Crystal & Symmetry & Case & Functional & Remark & net spin moment [μB/atom] & experiment \\
\hline
CoGeNiZn & F$\bar{4}$3m, No. 216 & (110) slab, 6.0 Å thick & HSE12s & doubtful & 0.4 & - \\
Pt6Ni5P & Immm & (001) surface, 5.7 Å film & r²SCAN & - & 0.5 & - \\
Co$_2$P$_2$Ti & P$\bar{3}$m1, No. 164 & (11$\bar{2}$0) slab, 3.6 Å thick & PBEsol+SOC & doubtful: the result may owe much to the strain of another method's geometry & 0.5 & - \\
Co$_2$GeMn & I4/mmm, No. 139 & - & PBEsol & - & 1.2 & Co2GeMn (Fm-3m): saturation moment per atom 1.278 μB (saturation magnetisation) \\
FeRh4AuGa2 & P4/mmm & - & r²SCAN & doubtful: it relaxed to a cell whose proportions differ from the given one's by over 8% & 0.6 & - \\
Al$_3$CoTi$_4$ & Cm, No. 8 & (010) slab, 4.5 Å thick & r2SCAN+rVV10 & - & 0.6 & - \\
Ag2Cr2SnS6 & C2/m & (110) surface, 10.3 Å film & TASK & - & 0.5 & - \\
Co$_2$Cu$_4$NiPt & P3m1, No. 156 & (11$\bar{2}$0) slab, 5.1 Å thick & PBEsol & - & 0.5 & - \\
Co$_3$Zn & P$\bar{6}$m2, No. 187 & - & r2SCAN+rVV10 & - & 1.3 & - \\
AlGaMnNi$_5$ & Fmm2, No. 42 & - & MGGAC & - & 0.7 & - \\
Hf$_2$MoO$_6$ & C2/m, No. 12 & - & MS0 & - & 0.2 & - \\
LiO$_6$Si$_2$Ti pyroxene & - & - & r²SCAN & - & 0.1 & - \\
CoCu3 & C2/m & (010) surface, 6.1 Å film & PBEsol & - & 0.4 & - \\
GeO$_6$V$_2$ & C2/m, No. 12 & - & r²SCAN & - & 0.2 & - \\
Mn$_3$Sn & P6$_3$/mmc, No. 194 & (0001) slab, 4.2 Å thick & LDA & - & 1.7 & - \\
MnTa2F12 & P-1 & - & rVV10 & - & 0.3 & - \\